With DFT (PBEsol), we obtain for tetragonal Ti5Si4 in #92 a shear modulus of 102 GPa and a Young's modulus of 251 GPa. As measured, it has a Young's modulus of 241 GPa (polycrystal, nanoindentation at 50 mN). With r2SCAN meta-GGA, we obtain for LaAu4Ge2 in Cmmm a shear modulus of 24 GPa and a Young's modulus of 66 GPa. With r2SCAN+U, we obtain for triclinic Sc7InCr8Te8O48 in #2 a shear modulus of 96 GPa and a Young's modulus of 243 GPa. With r2SCAN meta-GGA, we obtain for trigonal Sc2Pd3Sn in #164 a shear modulus of 41 GPa and a Young's modulus of 112 GPa. With r2SCAN+U+rVV10, we obtain for Mg4NiO4(OH)2 in P-3 a shear modulus of 69 GPa and a Young's modulus of 166 GPa. With r2SCAN+rVV10, we obtain for Ca5ZnO6 in C2/m a shear modulus of 76 GPa and a Young's modulus of 190 GPa. Calculations on Zr2ZnIn3 in Cmmm with r2SCAN meta-GGA yield a shear modulus of 56 GPa and a Young's modulus of 141 GPa. Calculations on tetragonal FeNi4Zn3 in #123 with r2SCAN meta-GGA yield a shear modulus of 61 GPa and a Young's modulus of 163 GPa. Calculations on trigonal Ga2GeTe2 in #156 with r2SCAN+D4 yield a shear modulus of 18 GPa and a Young's modulus of 45 GPa. Calculations on tetragonal TaNb2Be2 in #127 with r2SCAN meta-GGA yield a shear modulus of 95 GPa and a Young's modulus of 242 GPa. With r2SCAN meta-GGA, we obtain for Rb2Zn5Sb4 in Cmcm a shear modulus of 22 GPa and a Young's modulus of 56 GPa. With r2SCAN+rVV10, we obtain for orthorhombic Y3AlS6 in #36 a shear modulus of 34 GPa and a Young's modulus of 87 GPa. With r2SCAN meta-GGA, we obtain for yttrium aluminum garnet (Y3Al5O12) a shear modulus of 113 GPa and a Young's modulus of 283 GPa. Measurements on it find a shear modulus of 115.7 GPa (ceramic) and a Young's modulus of 282 GPa (garnet, single crystal). Calculations on triclinic SrZnCo(PO4)2 in #2 with r2SCAN+U yield a shear modulus of 43 GPa and a Young's modulus of 111 GPa. With r2SCAN meta-GGA, we obtain for orthorhombic K2MnAs2 in #72 a shear modulus of 8 GPa and a Young's modulus of 22 GPa. Calculations on Cd12Zn4Se15S in R3m with r2SCAN+rVV10 yield a shear modulus of 17 GPa and a Young's modulus of 47 GPa. Calculations on cubic AlTi15N16 in #229 with r2SCAN meta-GGA yield a shear modulus of 203 GPa and a Young's modulus of 495 GPa. With r2SCAN meta-GGA, we obtain for triclinic Cu16RuMo7O32 in #1 a shear modulus of 20 GPa and a Young's modulus of 51 GPa. With r2SCAN meta-GGA, we obtain for orthorhombic CaPtAl in #62 a shear modulus of 34 GPa and a Young's modulus of 91 GPa. Calculations on Ti4AlC3 in P63/mmc with DFT-LDA yield a shear modulus of 151 GPa and a Young's modulus of 360 GPa. Calculations on orthorhombic MoFeB in #62 with r2SCAN meta-GGA yield a shear modulus of 166 GPa and a Young's modulus of 412 GPa. With r2SCAN+rVV10, we obtain for monoclinic Sr2Pd2Si in #15 a shear modulus of 25 GPa and a Young's modulus of 66 GPa. Calculations on tetragonal YZr2N3 in #139 with DFT-LDA yield a shear modulus of 169 GPa and a Young's modulus of 412 GPa. With r2SCAN meta-GGA, we obtain for Y2O2(SeO3) in P21/c a shear modulus of 37 GPa and a Young's modulus of 95 GPa. With DFT (PBEsol), we obtain for Pb7CdGa16Te16Se16 in C2 a shear modulus of 16 GPa and a Young's modulus of 40 GPa. With DFT (PBEsol), we obtain for Ti2GeSi3 in Pmmn a shear modulus of 106 GPa and a Young's modulus of 252 GPa. Calculations on triclinic Gd3CuO6 in #2 with r2SCAN+U+rVV10 yield a shear modulus of 59 GPa and a Young's modulus of 154 GPa. Calculations on monoclinic CaLaFeTiO6 in #4 with r2SCAN meta-GGA yield a shear modulus of 88 GPa and a Young's modulus of 224 GPa. Calculations on orthorhombic YAsS in #62 with r2SCAN+rVV10 yield a shear modulus of 62 GPa and a Young's modulus of 152 GPa. With r2SCAN+rVV10, we obtain for monoclinic K2B2S7 in #15 a shear modulus of 12 GPa and a Young's modulus of 31 GPa. With r2SCAN meta-GGA, we obtain for PtGe in P63/mmc a shear modulus of 50 GPa and a Young's modulus of 137 GPa. With r2SCAN+rVV10, we obtain for matlockite-type BaIF in #129 a shear modulus of 18 GPa and a Young's modulus of 47 GPa.